Calculated properties

Task: estimate the DFT-r2SCAN result for NaAl₂₆B₅₄ (space group P6/mmm, No. 191).
Answer: net magnetic moment 0.00 μB per atom

Q: What does DFT-r2SCAN give for Sc₂Te (space group Pnma, No. 62)?
A: The formation energy is -0.92 eV per atom.

Task: estimate the DFT-r2SCAN result for Ba2Cu2HfTe5 (space group C2/m).
Answer: shear modulus 19 GPa and Young's modulus 50 GPa

Q: What does r²SCAN+U give for YFeGe₂O₇ (space group P2₁/c, No. 14)?
A: The net magnetic moment is 0.00 μB per atom.

Task: estimate the DFT-r2SCAN result for the BePtBr₆(1 0 0) surface (space group P1̄, No. 2).
Answer: surface energy 0.03 J/m²

As measured, CaSnO3 (Pnma) has a band gap of 4.4 eV (powder, diffuse reflectance) and a density of 5.572 g/cm³ (perovskite type, X-ray cell volume).
Q: What does DFT-HSE06 give for perovskite calcium stannate?
A: The computed least direct gap is 4.32 eV, the computed band gap with spin-orbit coupling is 4.23 eV, the density is 5.57 g/cm³ and the energy above competing phases is -9 meV/atom.

Q: What does r²SCAN+U, scaled to measurement give for SrMgSn₂O₆ (space group P4₂/nmc, No. 137) (ion: Mn2+)?
A: The energy of Mn²⁺'s emission from r2SCAN+U is 2.46 eV.

Task: estimate the DFT-r2SCAN result for NbCo₄Zn₄ (space group I4/mmm, No. 139).
Answer: density 8.42 g/cm³, energy above competing phases 81 meV/atom, cohesive energy 3.51 eV/atom and states at Fermi level 0.43 per eV per atom

Q: What does DFT-r2SCAN give for Hf₁₆Nb₁₇Ge₁₅ (space group Cm, No. 8)?
A: The volume is 18.3 Å³ per atom.

Q: What does DFT-r2SCAN give for the (100) surface of Sr2ErNbO6 (space group C2/m)?
A: The surface energy is 1.21 J/m².

Task: estimate the r²SCAN+rVV10 result for the ordered W₀.₅Mo₀.₅O₃(1 0 2) surface (space group P2₁, No. 4).
Answer: semilocal ionisation energy 9.01 eV and semilocal electron affinity 6.76 eV

Q: What does r²SCAN+rVV10 give for AlSiCN (space group P3m1)?
A: The density is 3.18 g/cm³ and the cohesive energy is 5.76 eV/atom.